Computed values

Formula & Symmetry & Case & Theory & Remark & Result & observed \\
\hline
LaZn2 & P6/mmm & at 2 GPa & CHGNet 0.3.0 (machine-learned potential) & doubtful: it relaxed to a cell whose proportions differ from the given one's by over 8% & atomic volume 22.5 Å^3/atom & LaZn2 (Imma) at ambient pressure: volume = 23.00 Å³/atom (diffraction) \\
Ta$_2$NbSi$_6$ & C222 & pressure: 7.5 GPa & WC & - & electronic DOS g(E$_F$) 0.342 states/eV per atom & - \\
AlPb$_2$BiO$_6$ & Fm-3m & - & PBE & - & E$_f$ -1.39 eV atom⁻¹ & - \\
21R-SiC & - & [11-20], [1-100] shear strain component = +2.25% & PBEsol & - & effective mass of electrons 0.45 mₑ & unstrained SiC (α, wurtzite, P63mc): electron mass = 0.6 m_e \\
WCo3PtNi3 & P-4m2 & -1% uniaxial strain along [110] & PBEsol & - & atomic volume 11.4 Å^3/atom & - \\
MoGeSi & I4mm & ε$_{biax}$ = -2.4% in the (110) plane & PBE & - & calculated electronic band gap 0.00 eV & - \\
CoPd & R-3m & uniaxial ε_[0001] = +2.25%, ε$_⊥$ = 0 & PBE & - & magnetization M 1.08 μB per atom & unstrained CoPd (alloy, Fm-3m): saturation moment per atom = 1.165 μB (magnetic induction) \\
ZrVO$_4$ & Pmc2$_1$ & FM ordering & PBEsol & doubtful & highest spin magnetic moment among all atomic sites 0.724 μB & - \\
Al4NPAs2 & Cm & -1.5% biaxial strain in the (001) plane & MACE-MPA-0 (machine-learned potential) & - & strain energy 2.896 meV/atom; average of the two in-plane principal stresses (tension taken as positive) -1.663 GPa & - \\
KBaHfNbO$_6$ & F-43m & - & LDA & doubtful: it includes the strain energy of another functional's geometry & E$_f$ -3.35 eV atom⁻¹ & - \\
Ba$_2$TiSi$_2$O$_8$ & P4bm & - & LDA & - & E$_f$ -3.38 eV atom⁻¹ & - \\
In3Bi & Fm-3m & - & PET-OMat-S (machine-learned potential) & - & lowest ω$_{opt}$(Γ) (< 0 if imaginary) 53.99 1/cm & - \\
Mo$_2$Pt$_3$ & P-3m1 & - & PBE & doubtful: it includes the strain energy of another functional's geometry & E$_f$ 0.07 eV atom⁻¹ & - \\
Sn$_3$Ge$_4$Si$_3$ & R3m & - & r²SCAN+rVV10 & doubtful: it includes the strain energy of another functional's geometry & E$_f$ 0.12 eV atom⁻¹ & - \\
tetragonal Ruddlesden-Popper Sr$_3$Hf$_2$O$_7$ & I4/mmm & pressure: 6 GPa & SCAN & - & direction-averaged hole mass m$_h$ (harmonic mean) 1.366 mₑ & - \\
InGaScAlO$_6$ & R3 & uniaxial ε_[0001] = +1%, ε$_⊥$ = 0 & LDA & doubtful & direction-averaged hole mass m$_h$ (harmonic mean) 2.096 mₑ & - \\
zinc-blende GaN & - & ε$_{biax}$ = +2.4% in the (001) plane, all other strains zero & PBEsol & - & mean nearest-neighbour distance 1.978 angstrom; distance from gallium to the closest atom in its first coordination shell 1.978 angstrom; longest Ga bond length in the first coordination shell 1.978 angstrom & - \\
SnGe$_5$N$_8$ & R-3m & - & LDA & - & direction-averaged hole mass m$_h$ (harmonic mean) 0.811 mₑ & - \\
Pb2TiMnO6 & P4/mmm & - & RPBE & - & E$_f$ -1.77 eV atom⁻¹ & - \\
HfZrTi$_2$O$_8$ & C222 & - & GLLB-SC & - & calculated E$_g$^dir 4.426 eV & - \\
Ge$_3$Si & P3m1 & uniaxial strain ∥ [0001]: -1% & Tersoff (force field) & - & lowest ω$_{opt}$(Γ) (< 0 if imaginary) 117.9 1/cm & - \\
Nb$_2$WVO$_8$ & C2/m & ε$_{biax}$ = +1.6% in the (100) plane & PBE & not the ground state & average DOS within approximately ±0.4 eV of the Fermi level 0.568 states/eV per atom; spin polarization P close to the Fermi level 11.75 %; highest spin magnetic moment among all atomic sites 1.569 μB; strain energy 3.704 meV/atom; average of the two in-plane principal stresses (tension taken as positive) 3.227 GPa & - \\
AgAsS2 & R-3m & - & SCAN & doubtful: it includes the strain energy of another functional's geometry & E$_f$ -0.11 eV atom⁻¹ & - \\
TiMo$_3$CN$_3$ & P3m1 & ε$_{biax}$ = -2.25% in the (11-20) plane, all other strains zero & r2SCAN & - & mean nearest-neighbour distance 2.113 angstrom; distance from carbon to the closest atom in its first coordination shell 2.117 angstrom; longest C bond length in the first coordination shell 2.165 angstrom & - \\